## BiSb₃SeTe₅ (Cm, #8), -3% isotropic strain within the (100) plane
PBE+D3(BJ) results
maximum first-shell Bi–neighbour separation r_max: 3.128 angstrom
strain perpendicular to the (100) plane: 3.270 %

## MgGeN₂ (P3m1, #156), +0.5% isotropic strain within the (0001) plane
PBEsol results
volume: 12.1 A^3/atom

## MnCl₃, 2D sheet, with the lattice vectors of TiCl₃
HSE06 results
magnetization M: 1.00 Bohr magnetons per atom

## Pb4Ni2W2O13 (Imm2)
r2SCAN results
maximum spin magnetic moment on a single atom: 1.750 μB

## In₅Sn (R32, #155)
PW91 results
ΔEf: 0.02 eV per atom

## tetragonal rutile SnO₂, +1.5% isotropic strain within the (001) plane
LDA results
electron effective mass m*: 0.20 mₑ
measured: unstrained SnO2 (P42/mnm): electron mass 0.3 m_e (density-of-states)

## Ca₃ZnO₄ (Pm3̄m, #221)
LDA results
vL (polycrystal): 7.691 km s⁻¹
vt (polycrystal): 4.506 km s⁻¹
Debye temperature from elastic constants: 643.9 K

## HInO₂ (Pmn2₁, #31), ε_biax = -3.6% in the (001) plane, all other strains zero
PBE results
theoretical band gap: 2.15 eV
measured: HInO2 (Pmn21): optical gap 3.7 eV (at an unstated temperature, by diffuse reflectance, on a powder)